We ran PBEsol+D3(BJ) on BaHSeI [P63mc] (remark: doubtful) and found that its CBM effective mass is 0.71 m_e. We ran rev-vdW-DF2 on Bi2Se3 [C2/m] and found that its V/N is 28.3 Å³/atom. Experiment gives Bi2Se3 (R-3m) a volume of 28.38 Å³/atom (diffraction). We ran optB88-vdW on BiZr2Y2Sb [Cmmm] (remark: doubtful: it includes the strain energy of another functional's geometry) and found that its ΔE relative to the Cmcm configuration is -0.625 meV/atom. We ran DFT (LDA) on L21 GaCo2Fe (at 3 GPa) and found that its V/N is 10.7 Å³/atom. Experimentally, GaCo2Fe (Fm-3m) at ambient pressure has a volume of 11.80 Å³/atom (diffraction). When Pt2Ta3ZrGe4 [Cm] (uniaxially strained by -1% along [001]) is calculated with DFT-HSE06, the average DOS within approximately ±0.2 eV of the Fermi level is 0.288 states/eV per atom, the E_strained − E_unstrained is 0.736 meV/atom and the uniaxial stress σ (positive in tension) is -1.377 GPa. We ran DFT (LDA) on In2B2Al3As7 [R3m] and found that its V/N is 21.2 Å³/atom. When In2MnBa2O6 [R-3m] is calculated with SevenNet-l3i5 (machine-learned potential) (remark: without LO-TO splitting), the ω_max(Γ) is 633 1/cm. We ran DFT-r2SCAN on Al4Ba [I4/mmm] (-0.75% biaxial strain parallel to (001)) (remark: without LO-TO splitting) and found that its ω_max(Γ) is 330 1/cm. We ran DFT-PBEsol on Ba2AlSnP [P21/m] and found that its formation enthalpy is -0.76 eV atom⁻¹. When Fe3PbTe2 [P63/mmc] is calculated with r2SCAN+rVV10, the V/N is 22.6 Å³/atom. When Lu4BiSbS4 [P4/mmm] is calculated with MACE-MPA-0 (machine-learned potential) (remark: doubtful: it relaxed to a cell whose proportions differ from the given one's by over 8%), the formation enthalpy is -1.17 eV atom⁻¹. When W2Zr3 [I4/mmm] is calculated with DFT-PBEsol, the V/N is 19.1 Å³/atom. We ran TASK on GeSe2 [I-42d] ((001) biaxial strain, ε_∥ = +2.4%, ε_⊥ = 0) and found that its CBM effective mass is 0.96 m_e. We ran r2SCAN+D3(BJ) on Ga5Al3Se5S3 [P3m1] (remark: doubtful) and found that its CBM effective mass is 0.63 m_e. We ran DFT-PBEsol on Mn6Si3Ge [R3m] and found that its V/N is 12.5 Å³/atom. When CuRh8 [I4/mmm] (strained +3% in shear between [001] and [100]) is calculated with GAM, the average DOS within approximately ±0.2 eV of the Fermi level is 1.864 states/eV per atom. When Al2MgSiO6 [R-3] is calculated with MACE-MPA-0 (machine-learned potential), the elastic tensor component C44 is 100.6 GPa, the ν_H is 0.230, the aggregate compressional wave velocity V_P is 10.12 km/s, the polycrystalline transverse sound velocity is 5.993 km/s and the Debye temperature (elastic) is 943.9 K. We ran DFT-r2SCAN on Cr8Ta [I4/mmm] (strained +3.38% in shear between [100] and [001]) and found that its average DOS within approximately ±0.2 eV of the Fermi level is 0.558 states/eV per atom, its E_strained − E_unstrained is 3.745 meV/atom and its τ is 2.955 GPa. When Pd7Nb [Fm-3m] (at 3 GPa) is calculated with SevenNet-l3i5 (machine-learned potential), the Hill shear modulus is 59.32 GPa, the Young's modulus (Voigt–Reuss–Hill average) is 163.2 GPa, the elastic tensor component C11 is 262.8 GPa, the elastic tensor component C12 is 195.8 GPa, the elastic tensor component C44 is 86.93 GPa and the ν_H is 0.375. We ran DFT-PBEsol on Zn2CdCaO4 [P3m1] and found that its hole conductivity effective mass (directional harmonic mean) is 1.604 m_e. We ran MS1 on Sn4Ti6Zr [R-3m] (+2% biaxial strain parallel to (0001)) and found that its average DOS within approximately ±0.4 eV of the Fermi level is 1.016 states/eV per atom. When A15 IrTi3 is calculated with DFT-r2SCAN, the average DOS within approximately ±0.2 eV of the Fermi level is 1.249 states/eV per atom. When AlCu2Ti3 [P4/mmm] is calculated with r2SCAN+rVV10, the average DOS within approximately ±0.2 eV of the Fermi level is 0.980 states/eV per atom. When NaBaZnBi [F-43m] is calculated with AM05, the calculated min. direct gap is 0.679 eV.